## Ga₃Ge (Fm3̄m, cubic)
DFT-r2SCAN results
energy width of the hyperbolic regime: 0.00 eV
CIELAB chroma: 0.0
L*: 97.2
color coordinate a*: 0.00
CIE 1976 colour parameter b*: 0.0
lowest principal plasma energy: 12.23 eV

## Li2SnTeO6 (Pnn2)
HSEsol results
V/N: 10.7 Å^3/atom
experiment: volume 10.89 Å³/atom (diffraction)

## HfIn (P4/mmm, tetragonal)
DFT-r2SCAN results
density: 11.41 g/cm3
energy above the convex hull of competing phases: -19 meV/atom
atomization energy per atom: 4.64 eV atom⁻¹
D(E_F): 0.53 per eV per atom

## Co₂Ge (Pnma, orthorhombic)
DFT-r2SCAN results
shear modulus G: 86 GPa
E-modulus: 225 GPa

## anatase-type ZrO2 (I41/amd)
DFT-HSE06 results
theoretical energy band gap: 5.58 eV
experiment: ZrO2 (phase not stated): band gap 5.8 eV

## CdAl₄Sb₄S (Cm, monoclinic)
r2SCAN+rVV10 results
shear modulus G: 29 GPa
E-modulus: 74 GPa

## Mg₂NiTa₂O₈ (C2/c, monoclinic)
r2SCAN+U, with HSE06's ε∞ results
frequency of the highest optical mode at the Γ point (LO–TO splitting included): 865 cm⁻¹

## Ca2NiSi (P-3m1), no spin
DFT-r2SCAN results
formation energy from the elements: -0.45 eV atom⁻¹

## BeSO4 (I-4)
r2SCANh, of the electrons alone, at long wavelengths results
linear birefringence: 0.007
refractive index n: 1.517

## ZnSiBi2 (I-42d)
r2SCAN+rVV10 results
bulk elastic modulus: 48 GPa

## Cd3Ti2O7 (Cmc21)
r2SCAN+rVV10 results
density: 6.52 g/cm3
energy above the convex hull of competing phases: 34 meV/atom
atomization energy per atom: 5.15 eV atom⁻¹

## Cs2MnSnTe4 (Fddd)
DFT-HSE06 results
theoretical energy band gap: 1.67 eV